DFT results

Calculations on an atomically thin sheet of Sb₂SSe₂ (R3̄m) (1 layer) with HSE06+D3 yield a calculated minimum direct energy gap of 1.198 eV. Measurements on Sb2SSe2 (alloy, Pnma) find a band gap of 1.25 eV (nanostructure, optical absorption).
With PBEsol, we obtain for the CoPtNi₅ (112̄0) surface (R3m) (3.8 Å film) a work function of 4.77 eV.